Simulation summary

Q: What does GGA-PBEsol give for InP (space group P4_2/mnm) (remark: without LO-TO splitting)?
A: The highest zone-center phonon is 342 cm⁻¹.
In experiments on InP (zinc blende, F-43m), the highest zone-centre phonon is 305 cm⁻¹ (single crystal, 300 K, Raman scattering).

Q: What does PET-OMAD-S (machine-learned potential) give for ZrTaNb2 (space group Fm-3m) (remark: without LO-TO splitting)?
A: The highest zone-center phonon is 184 cm⁻¹.

Q: What does HSE give for MoMnFeAl (space group P4mm) (+3.6% biaxial strain in (100), no Poisson relaxation) (remark: without LO-TO splitting)?
A: The highest zone-center phonon is 341 cm⁻¹.

Task: estimate the PET-OMAD-S (machine-learned potential) result for Nb5VSn2 (space group P-4m2) (remark: without LO-TO splitting).
Answer: highest zone-center phonon 215 cm⁻¹

Q: What does HSE give for SnGeSiO6 (space group P312) (under biaxial strain of -4.5% in the (0001) plane) (remark: without LO-TO splitting)?
A: The highest zone-center phonon is 858 cm⁻¹.

Task: estimate the GGA-PBEsol result for CaMg5As4 (space group P-3m1) (under biaxial strain of -4.5% in the (10-10) plane) (remark: without LO-TO splitting).
Answer: highest zone-center phonon 299 cm⁻¹

Task: estimate the GGA-PBEsol result for BaNiBr6 (space group R-3m) (remark: without LO-TO splitting).
Answer: highest zone-center phonon 257 cm⁻¹

Task: estimate the N12-SX result for Ba2IrH5 (space group I4mm) (remark: without LO-TO splitting).
Answer: highest zone-center phonon 1994 cm⁻¹

Q: What does rVV10 give for BiAsSe3 (space group R3m) (at 1 GPa) (remark: without LO-TO splitting)?
A: The highest zone-center phonon is 202 cm⁻¹.

Q: What does PET-OMat-S (machine-learned potential) give for SnGeSi4 (space group P3m1) (remark: without LO-TO splitting)?
A: The highest zone-center phonon is 460 cm⁻¹.

Task: estimate the HSE result for Cd2AsBr (space group I-42d) (remark: without LO-TO splitting).
Answer: highest zone-center phonon 246 cm⁻¹

Q: What does r²SCAN give for Co2HfSi2 (space group I4/mmm) (remark: without LO-TO splitting)?
A: The highest zone-center phonon is 537 cm⁻¹.